Simulation summary

## orthorhombic ordered TiGa<sub>0.5</sub>Al<sub>0.5</sub> (No. 65), +1.5% uniaxial strain along [010]
r²SCAN results
remark: without LO-TO splitting
highest-frequency Γ mode without LO–TO splitting: 342 1/cm

## cubic ordered Sc<sub>0.5</sub>In<sub>0.5</sub>N (No. 227)
PBEsol results
average volume per atom: 12 Å^3/atom

## monoclinic GaAlO<sub>3</sub> (No. 4)
GW (G0W0 from PBE) results
theoretical electronic band gap: 6.0 eV
observed: GaAlO3 (alloy, R-3c): band gap 6.45 eV (film, XPS energy-loss onset)

## trigonal TaSi<sub>5</sub>C<sub>3</sub>Ge<sub>3</sub> (No. 156)
PBEsol results
theoretical electronic band gap: 0.0 eV